Compound, Space group, System, Theory, Calculated direct band gap [eV], measured
Na₄TiP₂O₉, No. 67, shear strain of +6.75% between the [010] and [100] directions, LDA, 2.812, -
PbHfO₃, No. 160, -1% (0001) biaxial strain, PBE, 3.036, "unstrained PbHfO3 (perovskite, Pbam): band gap 3.4 eV (optical measurement)"
HfSi₃O₈, No. 3, -, HSEsol, 6.579, -
CdSeO3, Pnma, +2.4% biaxial strain in the (010) plane, PBE, 3.467, -
tetragonal SiS₂, No. 122, -, GW (G₀W₀@PBE), 4.189, -
AuCl, No. 141, -, PBE0@PBE, 2.713, -
SnO₂, No. 154, -, PBE+D3, 1.822, "SnO2 (rutile, P42/mnm): band gap 3.5 eV"
zincblende AlN, -, -, HSE06@PBE, 5.687, "AlN (F-43m): smallest direct gap 5.93 eV (film, spectroscopic ellipsometry)"
wurtzite ZnO, P63mc, -, PBEsol0, 3.108, "band gap 3.4 eV (wurtzite, 300 K)"
ScZnAlO₄, No. 160, +2% (0001) biaxial strain, PBE, 3.301, -
Y₂Si₂O₇, No. 11, -, HSE06@PBE, 7.185, -
ordered In₀.₁₂₅Ga₀.₃₇₅Al₀.₅N, No. 6, -, HSE06@PBE, 3.448, -
C, Fd-3m, -, WC+SOC, 5.592, "smallest direct gap 7.12 eV (diamond, single crystal, 133 K, reflectance)"
wurtzite BeTe, P63mc, +1.5% biaxial strain in the (0001) plane, HSEsol, 3.252, "unstrained BeTe (zinc blende, F-43m): smallest direct gap 4.1 eV (300 K, optical reflection)"
corundum-type In2O3, R-3c, -, HSE06@PBE, 2.417, In2O3 (Ia-3): band gap 2.7 eV
ordered W₀.₅Mo₀.₅O₃, No. 129, +1% (001) biaxial strain, HSE06@PBE, 1.784, -